Within r²SCAN+rVV10, ScBN2 in Aem2 is found to have a V/N of 9.7 Å3/atom. ordered Cs₀.₅Rb₀.₅SnI₃ in P4/mmm was studied in HSE06@PBE, where its calculated minimum direct band gap equals 0.777 eV. In the lab, Cs0.5Rb0.5SnI3 (alloy, Pnma) shows a band gap of 1.5 eV (film, photoluminescence peak). ordered In₀.₂₅Al₀.₇₅N in P3m1 was studied in RPBE, where its electron band mass equals 0.28 m_e. Within LDA, Fe3Ir4In in Pmmm is found to have an electronic density of states at the Fermi level N(EF) of 1.406 states/eV per atom, a DOS spin polarization near EF of -24.94 % and a highest spin magnetic moment among all atomic sites of 2.903 μ_B. Within PBE+D3(BJ), TaWS₂Se₂ in P3m1 is found to have a unit-cell edge length a of 3.289 Å, a lattice parameter c of 12.37 Å, a density ρ of 8.406 g/cm3 and a mean nearest-neighbour distance of 2.480 Å. Bi₃GaO₆ in R3 was studied in PBE (remark: without LO-TO splitting), where its top zone-centre optical mode equals 540 cm^-1. Within PBEsol+D3(BJ), SnGe2O6 in C222 is found to have a calculated band gap Eg of 2.29 eV. Ir2PtNiSi4 in Pm (-3% biaxial strain in the (100) plane, other dimensions held) was studied in SevenNet-0 (machine-learned potential), where its ΔE vs. the undeformed cell equals 30.31 meV/atom and its direction-averaged in-plane stress σip (positive for tension) equals -12.16 GPa. GaAlB2N4 in Amm2 was studied in SevenNet-l3i5+D3(BJ) (machine-learned potential) (remark: without LO-TO splitting), where its top zone-centre optical mode equals 917 cm^-1. CoAu in R3̄m was studied in PBEsol, where its calculated band gap Eg equals 0.00 eV. SrCa6Pb in P4/mmm was studied in PBEsol (remark: doubtful: the k-mesh, or the interpolation on it, may be too coarse), where its electronic DOS in a window of about ±0.2 eV centered on the Fermi energy equals 0.868 states/eV per atom. cubic titanium disulfide in Fd3̄m was studied in PBE, where its lowest optical-branch frequency at the BZ center (negative for an imaginary mode) equals -67.53 cm^-1.